Simulation summary

Calculations on Li2MnV3O8 (R3m) with DFT (PBE) (remark: doubtful: the gap is so narrow that the bands may be inverted) yield a conduction-band effective mass of 1.74 m₀.
With DFT (PBEsol), we obtain for SnWO5 (Cm) (+1.5% equibiaxial strain in (001), other strain components zero) a conduction-band effective mass of 1.63 m₀.
With DFT (PBE), we obtain for GePbCSn (Pmm2) a V/N of 24.5 Å³/atom.
With r²SCAN+D3(BJ), we obtain for PbSi4C5 (P3m1) an E_f of 0.17 eV/atom.
Calculations on KTlTeCl6 (I-4m2) with DFT-LDA yield a V/N of 25.8 Å³/atom.
Calculations on sulphur (P3121) ((11-20) biaxial strain, ε = +2.4%) with PBE+D3(BJ) yield a V/N of 24.3 Å³/atom. In the lab, unstrained S (Fddd) shows a volume of 25.76 Å³/atom (298 K, diffraction).
Calculations on InGa2P3 (I-4m2) with HSE06@PBE yield a calculated band-gap energy of 2.02 eV.
Calculations on TiSn2S3Se3 (P3m1) (under uniaxial strain of -1.6% in the [1-100] direction) with SevenNet-l3i5+D3(BJ) (machine-learned potential) yield a V/N of 22.5 Å³/atom.